DFT results

- Sr2TiNbO6 in P4/mmm, +0.5% biaxial strain in the (001) plane: SevenNet-0 (machine-learned potential) volume 13.1 Å³/atom
- orthorhombic Pt3Sc2Si2 in #55: PET-OMAD-S (machine-learned potential) volume 15.8 Å³/atom; vs experiment: volume = 15.87 Å³/atom (298 K, diffraction)
- ScInN2 in R-3m, at 4 GPa: SevenNet-l3i5 (machine-learned potential) volume 12.1 Å³/atom
- monoclinic Al4InN6Sc in #8: PET-OMat-S (machine-learned potential) volume 12.0 Å³/atom
- tetragonal MgMoO6Pb2 in #87, -1% biaxial strain parallel to (001): DFT (PBE) volume 12.8 Å³/atom
- Ge2SiN4 in Cc, -0.5% biaxial strain in the (001) plane: PET-OMat-S (machine-learned potential) volume 10.9 Å³/atom
- orthorhombic ordered TiSi0.5Ge0.5O4 in #71: r2SCAN meta-GGA volume 9.5 Å³/atom
- LaScAl2O6 in R32: MACE-MPA-0 (machine-learned potential) volume 10.5 Å³/atom
- hexagonal Nb5Si3 in #193, -3% biaxial strain parallel to (11-20): DFT (PBEsol) volume 15.3 Å³/atom; vs experiment: unstrained Nb5Si3 (I4/mcm): volume = 15.91 Å³/atom (diffraction)
- wurtzite AsB: DFT (PBE) volume 13.9 Å³/atom; vs experiment: AsB (F-43m): volume = 13.63 Å³/atom (diffraction)
- ZrTa5C6 in P-3m1: DFT (PBEsol) volume 11.2 Å³/atom
- tetragonal AlCu in #123: r2SCAN meta-GGA (remark: doubtful: it relaxed to a cell whose proportions differ from the given one's by over 8%) volume 12.9 Å³/atom; vs experiment: AlCu (C2/m): volume = 14.03 Å³/atom (diffraction)
- In3Li5O4 in Pm: DFT (PBEsol) volume 14.3 Å³/atom
- rhombohedral ordered CoGe0.25Si0.75 in #146: r2SCAN meta-GGA volume 10.9 Å³/atom
- orthorhombic ordered Sn0.25Si0.75 in #42: rSCAN volume 24.7 Å³/atom
- tetragonal GePbSi14 in #111, -2% biaxial strain parallel to (100): PET-MAD-S 1.6 (machine-learned potential) volume 20.9 Å³/atom
- SnPbSi6 in R3m: PW91 volume 24.5 Å³/atom
- hexagonal ordered GaSe0.5S0.5 in #187, +2% uniaxial strain parallel to [1-100]: PBE+D3(BJ) volume 23.4 Å³/atom
- In2SbAsSeTe5 in Pm, +1% biaxial strain in the (001) plane: PBE+D3(BJ) volume 28.9 Å³/atom
- tetragonal BaPd2Sb2 in #123: DFT (PBEsol) volume 24.7 Å³/atom
- W2Se3Te in P3m1, +2% biaxial strain in the (0001) plane: rev-vdW-DF2 volume 22.4 Å³/atom
- orthorhombic S4SnTi in #74, +2% uniaxial strain parallel to [100]: DFT (PBE) volume 22.7 Å³/atom
- wurtzite AlN, +2% uniaxial strain parallel to [11-20]: DFT-LDA volume 10.3 Å³/atom; vs experiment: unstrained AlN (P63mc): volume = 10.43 Å³/atom (diffraction)
- trigonal Ba2S6SiV in #164: DFT (PBE) volume 22.7 Å³/atom